Experimentally, CaCO3 (R-3c) at ambient pressure has a volume of 12.27 Å³/atom (diffraction). calcite calcium carbonate (under 5 GPa pressure) was studied in r²SCAN+rVV10, where its mean atomic volume equals 12 Å³ per atom. Experiment gives LaAs (Fm-3m) a volume of 28.72 Å³/atom (diffraction). rock-salt LaAs (Fm-3m) was studied in DFT-PBEsol, where its mean atomic volume equals 29 Å³ per atom. ThCr2Si2-type LaPd2As2 was studied in DFT-PBEsol, where its mean atomic volume equals 19 Å³ per atom. Mg3ZnO4 (#123) (biaxial ε∥ = -2.4%, (001) plane) was studied in PW91, where its mean atomic volume equals 10 Å³ per atom.